r2SCAN meta-GGA run on Co2BeGe2 (I4/mmm, #139), no spin finished: volume = 11.6 Å³/atom
r2SCAN meta-GGA run on NaBS2O8 (I-4, #82) finished: volume = 11.5 Å³/atom
r2SCAN meta-GGA run on Pd6Al2Si (P-62m, #189) finished: volume = 14.4 Å³/atom
r2SCAN+rVV10 run on TiClF3 (C2/m) finished: volume = 16.8 Å³/atom
r2SCAN meta-GGA run on Sr3NiInO6 (R-3c, #167) finished: volume = 13.5 Å³/atom
r2SCAN meta-GGA run on LiRu2O4 (Fd-3m, #227) finished: volume = 10.6 Å³/atom
GGA-PBE run on tin(II) oxide (Cmcm, #63) finished: volume = 19.9 Å³/atom [observed: SnO (P4/nmm): volume 17.48 Å³/atom (diffraction)]
r2SCAN+U+rVV10 run on potassium hexachloromolybdate(IV) (I4/m, #87) finished: volume = 25.9 Å³/atom [observed: K2MoCl6 (Fm-3m): volume 26.55 Å³/atom (diffraction)]
r2SCAN meta-GGA run on LiSrNbO4 (I-4, #82) finished: volume = 14.6 Å³/atom
r2SCAN meta-GGA run on LaNi4PdSb3 (Cmcm, #63), no spin finished: volume = 18.2 Å³/atom
r2SCAN0 run on Rb2LiAlF6 (P4/mmm) finished: volume = 13.5 Å³/atom
r2SCAN meta-GGA run on Na3Li2Ni3N3 (P-62m, #189) finished: volume = 14.1 Å³/atom